Computed values

bond-order (force field) run on wurtzite cadmium(II) selenide finished: average volume per atom = 27.6 Å^3/atom [experiment: volume 28.05 Å³/atom (diffraction)]
mBJ run on Zn3Hg2S4Se [Imm2], +4.5% shear deformation between [100] and [010] finished: calculated smallest valence-to-conduction band gap at the same k-point = 1.696 eV
DFT-LDA run on GeSb2Se4, sheet (remark: doubtful) finished: IP = 5.01 eV
DFT-LDA run on In4PbTe3 [I4/mcm] finished: enthalpy of formation = -0.22 eV per atom
DFT (PBE) run on HfGeO4 [P21/c] finished: shear sound speed (polycrystalline) = 3.703 km/s, ΘD (elastic) = 549.1 K
HSE06 hybrid DFT run on Sr2TiFeO6 [Fm-3m] (remark: doubtful: the run may have ended in a false, metastable or unconverged electronic or spin state) finished: largest atomic spin magnetic moment = 1.740 μB
rev-vdW-DF2 run on Sn2ZrN4 [R3m] (remark: doubtful: it includes the strain energy of another functional's geometry) finished: enthalpy of formation = -0.33 eV per atom
DFT (PBEsol) run on 4H-carborundum, +1% equibiaxial strain in (0001) finished: calculated VBM–CBM gap = 2.11 eV [experiment: unstrained SiC (4H, P63mc): band gap 3.2 eV (298 K)]